First-principles data

DFT-PBE predicts that Sr2RuNbO6 [P4/mmm] (under an applied pressure of 1.5 GPa) has a V/N of 12.9 Å³/atom.
DFT (LDA) predicts that 2H-Si0.5Ge0.5 has a V/N of 20.6 Å³/atom.
SevenNet-l3i5 (machine-learned potential) predicts that O3-NaTiO2 [R-3m] has a V/N of 10.9 Å³/atom.
DFT-PBE predicts that Mn4Al11 [P-1] (under biaxial strain of +1.2% in the (100) plane) has a V/N of 14.3 Å³/atom. Experiment gives unstrained Mn4Al11 (P-1) a volume of 14.45 Å³/atom (diffraction).
SevenNet-l3i5 (machine-learned potential) gives HfCoPt6 [P4/mmm] a V/N of 15.6 Å³/atom.
DFT-PBEsol predicts that Ir2Ni2SiGe3 [Pm] has a V/N of 14.0 Å³/atom.
DFT-PBEsol predicts that Ti2Ag [I4/mmm] (under uniaxial strain of +3% in the [110] direction) has a V/N of 16.7 Å³/atom.
LDA+U gives stishovite (SiO2) [P42/mnm] a V/N of 7.7 Å³/atom. Experimentally, SiO2 (P42/mnm) has a volume of 7.77 Å³/atom (diffraction).